Simulation summary

According to vdW-DF-C09, a (001) film of rubidium bromide (approximately 10 Å thick, with K on the outermost Rb sites) has an ionisation energy of 5.69 eV.

At the DFT (r2SCAN) level, a neutral Ni-on-Th antisite defect (Ni_Th) (18-fold site) in Ni17Th2 in P6_3/mmc, hexagonal (calculated in a cell of 38 atoms) shows a near-Fermi-level density of states (DOS, window half-width ≈ 0.4 eV) of 1.097 states/eV per atom, a spin polarisation of the electronic states near the Fermi level of -67.24 %, a total spin moment per cell of 18.75 μ_B and a maximum spin magnetic moment on a single atom of 1.049 μ_B.

According to HSE06@PBE, the (010) face of N2Na3O6P in Imm2, orthorhombic (15.7 Å thick film) has a computed Eg of 4.16 eV.

At the DFT-PBEsol level, the (11-20) face of ClLuPY in R3m, rhombohedral (7.8 Å thick film) shows a near-Fermi-level density of states (DOS, window half-width ≈ 0.2 eV) of 0.516 states/eV per atom.

At the PW91 level, SrNbRu2Si2 in P4mm shows a near-Fermi-level density of states (DOS, window half-width ≈ 0.4 eV) of 0.778 states/eV per atom.

According to hybrid DFT (HSE06), the (110) face of zinc-blende cadmium sulfide (18.7 Å thick film) has a computed Eg of 2.34 eV. Experiment gives bulk CdS (sphalerite, F-43m) a band gap of 2.42 eV (298 K).

According to DFT-PBEsol, the (110) face of Co2FePt3 in P4/mmm, tetragonal (7.5 Å thick film) has a mean nearest-neighbor separation of 2.546 Å, a distance between the top and bottom atomic planes of the slab of 5.611 Å and a minimum atomic pair distance r_min of 2.515 Å.

At the PET-MAD-S 1.6 (machine-learned potential) level, the (100) surface of Bi2O2Te in I4/mmm (3.9 Å film) shows a surface energy σ of 0.38 J/m².

At the DFT-PBE level, a neutral Ca-on-Mg antisite defect (Ca_Mg) in CaHf2MgP4 in P4/mmm, tetragonal (calculated in a cell of 64 atoms) (remark: doubtful) shows a near-Fermi-level density of states (DOS, window half-width ≈ 0.4 eV) of 0.273 states/eV per atom.

At the DFT (r2SCAN) level, BaBi2Pd2 in P4/mmm, tetragonal shows an atomic volume of 27.8 Å³/atom.

According to SevenNet-0 (machine-learned potential), the (101) face of CoNiSi4 in P4/mmm, tetragonal (12.4 Å thick film) has a surface energy σ of 0.85 J/m².

At the DFT-PBEsol level, the (001) surface of FeB-type MnB in Pnma (8.1 Å film) shows an electron work function of 4.93 eV.

According to DFT-PBEsol, a neutral O vacancy defect (v_O) (next to 1 Ti) in barium titanate in Amm2, orthorhombic (30-atom supercell at -1.6% equibiaxial strain parallel to (001), pure elements as reservoirs) has a formation energy E_f of 5.35 eV.

According to HSE06@PBE, the neutral O interstitial (O_i) in Pb2SeTe in R-3m, rhombohedral (calculated in a cell of 28 atoms) has a computed largest Eg near the Fermi energy of 0.845 eV and a computed energy separation between the highest filled and lowest empty states of 0.845 eV. Experimentally, undoped PbSe0.5Te0.5 (alloy, Fm-3m) has a band gap of 0.3 eV (300 K, optical gap).

According to DFT-PBE, AlBN2 in P3m1 (under -1% of biaxial strain in the (0001) plane) has a computed largest Eg near the Fermi energy of 4.051 eV and a computed energy separation between the highest filled and lowest empty states of 4.051 eV.

At the DFT (r2SCAN) level, a neutral Cu vacancy in Cu2NF in P-4m2 (32-atom cell, from the pure elements) (remark: doubtful: it includes the strain energy of another functional's geometry) shows a formation energy E_f of 1.29 eV.